Within DSH, C6H18SSi2 (C2/c) (P = 4 GPa) is found to have a calculated minimum direct band gap of 8.153 eV.
Within GLLB-SC, C20H18 (C2) (at 3 GPa) is found to have a calculated band gap of 4.0 eV.
V3Ir2 (P4/mmm) was studied in r2SCAN meta-GGA, where its mean atomic volume equals 14 Å³ per atom.
Cu8Al (C2/m) was studied in PET-OMat-S (machine-learned potential), where its K0 equals 137 GPa.
Within HSE06 hybrid DFT, AuPd2CuSn2 (P3m1) is found to have a calculated band gap of 0.0 eV.
MgHg4STe4 (I-4m2) was studied in r2SCAN meta-GGA, where its wavenumber of the lowest-lying optical phonon at the Brillouin zone centre (negative if imaginary) equals 10.10 cm-1.
Fe4Co4SiGe3 (Cm) was studied in GGA-PBEsol, where its enthalpy of formation equals -0.2 eV/atom.
Within GGA-PBEsol, ilmenite-type calcium stannate (shear strain of +2.25% between the [0001] and [1-100] directions) is found to have a strain energy of 1.199 meV/atom and a shearing stress of 1.255 GPa.
MgSn2ZnO4 (Imm2) was studied in SevenNet-l3i5+D3(BJ) (machine-learned potential) (remark: without LO-TO splitting), where its top zone-centre optical mode equals 538 cm-1.
CsSrCO3F (P-6m2) (-1% biaxial strain in the (11-20) plane) was studied in rev-vdW-DF2, where its calculated band gap equals 4.1 eV.
Zn4ScAlO7 (P63/mmc) was studied in DFT-LDA (remark: doubtful: it includes the strain energy of another functional's geometry), where its enthalpy of formation equals -2.4 eV/atom.
Within GGA-PBEsol, Nb3Au2 (I4/mmm) (under biaxial strain of +0.5% in the (001) plane) is found to have a mean atomic volume of 17 Å³ per atom. In the lab, unstrained Nb3Au2 (I4/mmm) shows a volume of 17.34 Å³/atom (diffraction).
Within r2SCAN meta-GGA, AuIn3Sb2Te2 (P-4m2) is found to have a shear modulus (VRH average) of 18.51 GPa, a VRH-averaged elastic modulus E of 48.87 GPa, an elastic stiffness constant C11 of 74.63 GPa, an elastic stiffness constant C12 of 23.28 GPa, an elastic stiffness constant C13 of 37.57 GPa and an elastic stiffness constant C33 of 61.29 GPa.
Within r2SCAN meta-GGA, Sc4RhAu2Ga (R-3m) is found to have a D_calc of 8.337 g cm⁻³, a mean NN distance of 2.826 Å, a cell parameter a of 4.727 Å, a lattice parameter c of 23.05 Å and an average distance from the Rh site to its 8 nearest neighbors of 2.841 Å.
Within PET-OMAD-S (machine-learned potential), Ag2InGaTe4 (I-42m) is found to have a mean atomic volume of 32 Å³ per atom.
Within r2SCAN-L, Ni4ZnO8 (R-3m) is found to have a D(E) averaged from about 0.4 eV below to about 0.4 eV above EF of 0.411 states/eV per atom, a near-EF spin polarization of 18.48 % and a largest local spin magnetic moment μ_spin of 1.502 μ_B.
Within GW (G₀W₀@r2SCAN), gold(III) chloride (P21/c) (under biaxial strain of +1.5% in the (001) plane) is found to have a calculated minimum direct band gap of 3.316 eV and a median photon energy hν for optical transitions of 7.975 eV.
BP (P63/mmc) (-0.75% biaxial strain in the (0001) plane) was studied in B1WC, where its calculated minimum direct band gap equals 1.434 eV. As measured, BP (F-43m) has a smallest direct gap of 4.25 eV (film, photo- and electroreflectance).
TaNi6Sb (P4/mmm) was studied in TM, where its D(E) averaged from about 0.2 eV below to about 0.2 eV above EF equals 0.750 states/eV per atom.
Within GGA-PBEsol, Mo2WN (P63/mmc) is found to have a mean atomic volume of 13 Å³ per atom.
Within MACE-MPA-0 (machine-learned potential), Sc2AgZn (Pmma) is found to have a shear modulus (VRH average) of 35.21 GPa, a VRH-averaged elastic modulus E of 90.08 GPa, a Hill-averaged Poisson ratio of 0.279, a vL (polycrystal) of 4.541 km s⁻¹, a S-wave velocity of the polycrystalline material of 2.514 km s⁻¹ and a θD from elastic constants of 309.2 K.
Pt7Co (Fm-3m) was studied in mBEEF, where its D(E) averaged from about 0.2 eV below to about 0.2 eV above EF equals 1.410 states/eV per atom, its near-EF spin polarization equals -31.03 % and its largest local spin magnetic moment μ_spin equals 2.324 μ_B.
Within PET-OMAD-S (machine-learned potential), Cd4HgSe2Te3 (R3m) is found to have a shear modulus (VRH average) of 13.56 GPa, a VRH-averaged elastic modulus E of 36.89 GPa, an elastic stiffness constant C11 of 66.91 GPa, an elastic stiffness constant C12 of 34.73 GPa, an elastic stiffness constant C13 of 30.20 GPa and an elastic stiffness constant C33 of 71.34 GPa.
Within PET-OMat-S (machine-learned potential), GeWS2Se2 (C2/m) (remark: doubtful: it includes the strain energy of another functional's geometry) is found to have an enthalpy of formation of -0.3 eV/atom.